First-principles data

At the Boltzmann equation in r2SCAN level, IrInAg₂O₄ (space group P3̄1m, No. 162) (temperature: 300, grain: 50) shows an average κ_L at 300 K (BTE, r2SCAN) of 17.90 W/(m·K), a lowest directional κ_L at 300 K (r2SCAN, phonon BTE) of 14.83 W/(m·K), a lattice thermal conductivity anisotropy ratio κ_max/κ_min at 300 K (BTE, r2SCAN) of 1.31, an average relative linewidth ⟨Γ/ω⟩ at 300 K from the r2SCAN phonon Boltzmann equation of 2.27 %, a wave-like tunneling fraction of the lattice thermal conductivity at 300 K from the Boltzmann transport equation with r2SCAN of 1.81 % and a direction-averaged κ_L (r2SCAN, 300 K, 50 nm grains) of 7.3 W/(m·K). According to Boltzmann equation in r2SCAN, 4H-AlN (space group P63mc) (temperature: 300) has an average κ_L at 300 K (BTE, r2SCAN) of 240.34 W/(m·K), a κ_lat along the lowest-conductivity axis (T = 300 K, r²SCAN) of 207 W/(m·K), a lattice thermal conductivity anisotropy ratio κ_max/κ_min at 300 K (BTE, r2SCAN) of 1.24, an average relative linewidth ⟨Γ/ω⟩ at 300 K from the r2SCAN phonon Boltzmann equation of 0.20 % and a wave-like tunneling fraction of the lattice thermal conductivity at 300 K from the Boltzmann transport equation with r2SCAN of 0.00 %. Experimentally, AlN (hexagonal, P63mc) has a thermal conductivity of 285 W/(m K). According to Boltzmann equation in r2SCAN, SnCoPa (space group F4̄3m, No. 216) (temperature: 300) has an average κ_L at 300 K (BTE, r2SCAN) of 14.11 W/(m·K), a lowest directional κ_L at 300 K (r2SCAN, phonon BTE) of 14.11 W/(m·K), a lattice thermal conductivity anisotropy ratio κ_max/κ_min at 300 K (BTE, r2SCAN) of 1.00, an average relative linewidth ⟨Γ/ω⟩ at 300 K from the r2SCAN phonon Boltzmann equation of 0.70 % and a wave-like tunneling fraction of the lattice thermal conductivity at 300 K from the Boltzmann transport equation with r2SCAN of 1.00 %. At the Boltzmann equation in r2SCAN level, YScTe2Se2 (space group P21/c) (temperature: 300) shows an average κ_L at 300 K (BTE, r2SCAN) of 1.03 W/(m·K), a lowest directional κ_L at 300 K (r2SCAN, phonon BTE) of 0.71 W/(m·K), a lattice thermal conductivity anisotropy ratio κ_max/κ_min at 300 K (BTE, r2SCAN) of 1.88, an average relative linewidth ⟨Γ/ω⟩ at 300 K from the r2SCAN phonon Boltzmann equation of 3.22 % and a wave-like tunneling fraction of the lattice thermal conductivity at 300 K from the Boltzmann transport equation with r2SCAN of 19.18 %. According to Boltzmann equation in r2SCAN+rVV10, CdTeO₃ (space group Pbca, No. 61) (temperature: 300) has an average κ_L at 300 K (BTE, r2SCAN) of 1.14 W/(m·K), a lowest directional κ_L at 300 K (r2SCAN, phonon BTE) of 0.71 W/(m·K), a lattice thermal conductivity anisotropy ratio κ_max/κ_min at 300 K (BTE, r2SCAN) of 1.96, an average frequency-normalised phonon broadening at 300 K from r2SCAN including dispersion interactions of 4.3 % and an off-diagonal share of the phonon thermal conductivity at 300 K (r2SCAN including dispersion interactions) of 28 %. At the Boltzmann equation in r2SCAN+rVV10 level, Sn₂Se₃ (space group Pnma, No. 62) (temperature: 300) shows an average κ_L at 300 K (BTE, r2SCAN) of 1.38 W/(m·K), a lowest directional κ_L at 300 K (r2SCAN, phonon BTE) of 0.48 W/(m·K), a lattice thermal conductivity anisotropy ratio κ_max/κ_min at 300 K (BTE, r2SCAN) of 6.30, an average relative linewidth ⟨Γ/ω⟩ at 300 K from the r2SCAN phonon Boltzmann equation of 2.41 % and a wave-like tunneling fraction of the lattice thermal conductivity at 300 K from the Boltzmann transport equation with r2SCAN of 10.39 %. According to Boltzmann equation in r2SCAN, WYBaRbO₆ (space group F4̄3m, No. 216) (temperature: 300) has an average κ_L at 300 K (BTE, r2SCAN) of 3.37 W/(m·K), a lowest directional κ_L at 300 K (r2SCAN, phonon BTE) of 3.37 W/(m·K), a lattice thermal conductivity anisotropy ratio κ_max/κ_min at 300 K (BTE, r2SCAN) of 1.00, an average relative linewidth ⟨Γ/ω⟩ at 300 K from the r2SCAN phonon Boltzmann equation of 2.58 % and a wave-like tunneling fraction of the lattice thermal conductivity at 300 K from the Boltzmann transport equation with r2SCAN of 8.21 %. According to Boltzmann equation in r2SCAN, Be₂Si₉S₂₀ (space group P4̄2m, No. 111) (temperature: 300) has an average κ_L at 300 K (BTE, r2SCAN) of 3.94 W/(m·K), a κ_lat along the lowest-conductivity axis (T = 300 K, r²SCAN) of 2.19 W/(m·K), a r2SCAN anisotropy ratio (max/min) of the lattice thermal conductivity κ_L at 300 K of 3.4, a r2SCAN average phonon linewidth-to-frequency ratio at 300 K of 1.4 % and a wave-like tunneling fraction of the lattice thermal conductivity at 300 K from the Boltzmann transport equation with r2SCAN of 10.00 %. According to Boltzmann equation in r2SCAN+rVV10, α-AgMgSb (temperature: 300) has an average κ_L at 300 K (BTE, r2SCAN) of 0.54 W/(m·K), a lowest directional κ_L at 300 K (r2SCAN, phonon BTE) of 0.53 W/(m·K), a lattice thermal conductivity anisotropy ratio κ_max/κ_min at 300 K (BTE, r2SCAN) of 1.08, an average relative linewidth ⟨Γ/ω⟩ at 300 K from the r2SCAN phonon Boltzmann equation of 6.80 % and a wave-like tunneling fraction of the lattice thermal conductivity at 300 K from the Boltzmann transport equation with r2SCAN of 41.00 %. As measured, it has a thermal conductivity of 0.85 W/(m K) (300 K, less the electrons' part, fit to measured lattice thermal conductivity). At the Boltzmann equation in r2SCAN level, HgAg₂SiTe₄ (space group Pc, No. 7) (temperature: 300) shows an average κ_L at 300 K (BTE, r2SCAN) of 0.46 W/(m·K), a lowest directional κ_L at 300 K (r2SCAN, phonon BTE) of 0.44 W/(m·K), a lattice thermal conductivity anisotropy ratio κ_max/κ_min at 300 K (BTE, r2SCAN) of 1.07, an average relative linewidth ⟨Γ/ω⟩ at 300 K from the r2SCAN phonon Boltzmann equation of 7.35 % and a wave-like tunneling fraction of the lattice thermal conductivity at 300 K from the Boltzmann transport equation with r2SCAN of 22.01 %. At the Boltzmann equation in r2SCAN level, ZnGeTeO₆ (space group P4₂nm, No. 102) (temperature: 300) shows an average κ_L at 300 K (BTE, r2SCAN) of 15.52 W/(m·K), a κ_lat along the lowest-conductivity axis (T = 300 K, r²SCAN) of 15.0 W/(m·K), a lattice thermal conductivity anisotropy ratio κ_max/κ_min at 300 K (BTE, r2SCAN) of 1.10, an average relative linewidth ⟨Γ/ω⟩ at 300 K from the r2SCAN phonon Boltzmann equation of 1.20 % and a wave-like tunneling fraction of the lattice thermal conductivity at 300 K from the Boltzmann transport equation with r2SCAN of 2.85 %. According to Boltzmann equation in r2SCAN, zincblende GaP (space group F4̄3m, No. 216) (temperature: 300, grain: 20) has an average κ_L at 300 K (BTE, r2SCAN) of 102.25 W/(m·K), a lowest directional κ_L at 300 K (r2SCAN, phonon BTE) of 102.25 W/(m·K), a lattice thermal conductivity anisotropy ratio κ_max/κ_min at 300 K (BTE, r2SCAN) of 1.00, an average relative linewidth ⟨Γ/ω⟩ at 300 K from the r2SCAN phonon Boltzmann equation of 0.59 %, a wave-like tunneling fraction of the lattice thermal conductivity at 300 K from the Boltzmann transport equation with r2SCAN of 0.40 % and a direction-averaged κ_L (r2SCAN, 300 K, 20 nm grains) of 8.1 W/(m·K). In the lab, it shows a thermal conductivity of 1.09 W/(cm K) (290 K, transient method). At the Boltzmann equation in r2SCAN level, Pd₃PbO₈ (space group Pm, No. 6) (temperature: 300) shows an average κ_L at 300 K (BTE, r2SCAN) of 17.90 W/(m·K), a κ_lat along the lowest-conductivity axis (T = 300 K, r²SCAN) of 1.41 W/(m·K), a r2SCAN anisotropy ratio (max/min) of the lattice thermal conductivity κ_L at 300 K of 30.2, a r2SCAN average phonon linewidth-to-frequency ratio at 300 K of 0.7 % and a wave-like tunneling fraction of the lattice thermal conductivity at 300 K from the Boltzmann transport equation with r2SCAN of 1.78 %. At the Boltzmann equation in r2SCAN+rVV10 level, AlAgTe₂ (space group P4̄m2, No. 115) (temperature: 300) shows an average κ_L at 300 K (BTE, r2SCAN) of 2.28 W/(m·K), a lattice thermal conductivity along the least conductive direction at 300 K (dispersion-corrected r2SCAN) of 1.62 W/(m·K), a r2SCAN+rVV10 anisotropy ratio (max/min) of the lattice thermal conductivity at 300 K of 1.6, an average frequency-normalised phonon broadening at 300 K from r2SCAN including dispersion interactions of 3.4 % and a wave-like tunneling fraction of the lattice thermal conductivity at 300 K from the Boltzmann transport equation with r2SCAN of 2.71 %. According to Boltzmann equation in r2SCAN, MgZrB₂O₆ (space group R3̄, No. 148) (temperature: 300) has an average κ_L at 300 K (BTE, r2SCAN) of 9.06 W/(m·K), a lowest directional κ_L at 300 K (r2SCAN, phonon BTE) of 7.73 W/(m·K), a lattice thermal conductivity anisotropy ratio κ_max/κ_min at 300 K (BTE, r2SCAN) of 1.26, an average relative linewidth ⟨Γ/ω⟩ at 300 K from the r2SCAN phonon Boltzmann equation of 1.26 % and a wave-like tunneling fraction of the lattice thermal conductivity at 300 K from the Boltzmann transport equation with r2SCAN of 3.20 %. At the Boltzmann equation in r2SCAN level, Zn₂MgAs₂ (space group Ibca, No. 73) shows an average κ_L at 300 K (BTE, r2SCAN) of 1.58 W/(m·K), a lowest directional κ_L at 300 K (r2SCAN, phonon BTE) of 1.50 W/(m·K), a lattice thermal conductivity anisotropy ratio κ_max/κ_min at 300 K (BTE, r2SCAN) of 1.14, an average relative linewidth ⟨Γ/ω⟩ at 300 K from the r2SCAN phonon Boltzmann equation of 4.93 % and a wave-like tunneling fraction of the lattice thermal conductivity at 300 K from the Boltzmann transport equation with r2SCAN of 24.70 %.